Within PET-OMat-S+D3(BJ) (machine-learned potential), Ba3Ti2ZrO9 (space group Cmmm, no. 65) is found to have a mean atomic volume of 13.5 Å^3/atom.

Within DFT (LDA), HfW3C2 (space group P63/mmc) (+2% biaxial strain in the (0001) plane) is found to have a density of states N(E) averaged over approximately EF ± 0.4 eV of 0.776 states/eV per atom.

Within revPBE+D3(BJ), ordered Ge0.5Si0.5O2 (space group P2_1, no. 4) (+0.8% biaxial strain in the (001) plane) is found to have an average electron effective mass of 0.66 m0.

Cu2SnGeO6 (space group R3, no. 146) was studied in DFT-PBE, where its heat of formation equals -1.04 eV per atom.

Within DFT (LDA), WZrS3Se (space group P3m1, no. 156) (+2.4% biaxial strain in the (0001) plane) (remark: doubtful) is found to have a density of states N(E) averaged over approximately EF ± 0.2 eV of 0.221 states/eV per atom.

Within DFT (LDA), alpha-cristobalite-like CO2 is found to have a mean atomic volume of 7.3 Å^3/atom. In experiments on CO2 (Pa-3), the volume is 14.82 Å³/atom (150 K, diffraction).

NaCl-type InSb (-1% uniaxial strain along [111]) was studied in DFT-r2SCAN, where its mean atomic volume equals 28.2 Å^3/atom. Measurements on unstrained InSb (F-43m) find a volume of 33.85 Å³/atom (diffraction).

ordered In0.5Al1.5O3 (space group Cm, no. 8) (+0.5% biaxial strain in the (001) plane) was studied in SevenNet-0 (machine-learned potential), where its mean atomic volume equals 11.0 Å^3/atom.

Within CHGNet 0.3.0 (machine-learned potential), ordered Ga0.25Al0.75N (space group P-43m, no. 215) (at 12 GPa) is found to have a mean atomic volume of 10.3 Å^3/atom.

PtNiGeSi (space group P4mm, no. 99) was studied in rSCAN (remark: doubtful: it includes the strain energy of another functional's geometry), where its heat of formation equals -0.31 eV per atom.

Within HSE06@PBE, GeSi5C6 (space group P3m1, no. 156) (on the lattice of SnSi5C6) is found to have a calculated electronic band gap of 2.66 eV.

Within PBE0, ordered InTe0.5S0.5 (space group Fmmm, no. 69) (-1.6% uniaxial strain along [001]) is found to have a calculated minimum direct energy gap of 0.813 eV.